Computed values

| Formula | Symmetry | System | Theory | Cell volume per atom [Å³ per atom] | experiment |
|---|---|---|---|---|---|
| monoclinic CaCu2O3 | C2/c | - | r²SCANh | 11.4 | - |
| rhombohedral BiScSe3 | R-3 | - | r²SCAN+rVV10 | 27.2 | - |
| rhombohedral Mo2S5 | R-3m | - | r²SCAN+rVV10 | 18.6 | - |
| monoclinic Li4Cu5O10 | C2/m | - | DFT (r2SCAN) | 9.6 | - |
| Ruddlesden-Popper Sr2HfO4 | I4/mmm | - | PBE0 | 15.2 | - |
| orthorhombic Zn2MoO5 | Pnma | - | DFT (r2SCAN) | 14.4 | - |
| trigonal Ag3SbO3 | P-31m | - | r²SCAN+rVV10 | 14.5 | - |
| orthorhombic MgPt3Al5 | Imm2 | - | DFT (r2SCAN) | 17.5 | - |
| orthorhombic MgGeO2 | Pca21 | nonmagnetic calculation | DFT (r2SCAN) | 15.6 | - |
| Ga5As3P2 | Cmc21 | - | hybrid DFT (HSE06) | 21.9 | - |
| monoclinic AuZn2Bi | P21/m | - | r²SCAN+rVV10 | 20.2 | - |
| Rb3UTe4 | P2/c | - | r²SCAN+rVV10 | 42.1 | - |
| tetragonal PtHg2 | P4/mmm | - | DFT (r2SCAN) | 22.3 | volume = 21.33 Å³/atom (diffraction) |
| monoclinic BaZnSbTe4 | P21/c | - | r²SCAN+rVV10 | 34.5 | - |
| tetragonal Co3ZnGa3 | I4mm | - | DFT (r2SCAN) | 12.1 | - |
| monoclinic Sc2NbO5 | P21/c | - | DFT (r2SCAN) | 11.7 | - |